Formula  Symmetry  Case  Method  Remark  Computed band gap E_g [eV]  experimental value
ZrGeO4  I4_1/amd, #141  (001) in-plane biaxial strain of +1%, no out-of-plane cell relaxation  DD-r2SCANH  -  7.28  -
MnSrCs2Br6  Fm-3m, #225  -  PBEsol+DMFT  -  4.53  -
2H-YCuO2  P63/mmc  -  DFT-PBEsol  -  2.64  YCuO2 (phase not stated): optical gap 3.5 eV
Bi2CaSrO6  R3, #146  -2.25% equibiaxial strain in (10-10)  revPBE0  -  4.20  -
PtSnGe  F-43m, #216  in the SnCoGe lattice  AM05  -  0.00  -
MoHfSi2C4  P3m1, #156  (0001) in-plane biaxial strain of +2%, no out-of-plane cell relaxation  HSE03  -  0.00  -
CdPd3  Pmm2, #25  -  PBEsol+DMFT  -  0.00  -
SrB2ZrS3O3  P1, #1  -  r2SCAN+rVV10  -  2.62  -
Zn2Ge2P2SbAs  P1, #1  +0.8% equibiaxial strain in (001)  r2SCAN+D3(BJ)-ATM  -  0.77  -
ZnBaAsF  P4/nmm, #129  in the SrZnAsF lattice  PBEsol+D3(BJ)  -  0.16  -
ScRu2Ga  Fm-3m  on the lattice of ScCu2Ga  DFT-HSE06  -  0.00  -
InTi  P2_1/m, #11  -  DFT-HSE06  -  0.00  -
In4PAsSb2  Pmm2, #25  -  DFT-HSE06  -  0.31  -
AuCrHf2C  P4/mmm, #123  4 GPa  AM05  -  0.00  -
PdPt2Cr  P4/mmm, #123  -  DFT-HSE06  -  0.00  -
TiV3C2Ge2  P3m1, #156  -  DFT-PBEsol  -  0.00  -
PtCoGe2Si2  R-3m, #166  -  DFT-HSE06  -  0.00  -
PbAl2BaO6  R-3, #148  -  mTASK  -  4.11  -
RhCuNa2Cl6  R3, #146  -  DFT-HSE06  -  2.85  -
Cu4CaAs2  R-3m, #166  under +2.25% shear between [0001] and [1-100]  HISS  -  0.00  -
PdTiZr  I4mm, #107  -  DFT-HSE06  -  0.00  -
NaAuF6  R-3  -  RS-DDH  -  6.10  -
Ca2La4Mn2ON  I4/mmm  -  DFT-PBEsol  -  0.00  -
NbFePb2O6  Fm-3m, #225  -  PBEsol+DMFT  not the ground state  2.71  PbFe0.5Nb0.5O3 (perovskite, Cm): band gap 2.67 eV (ceramic)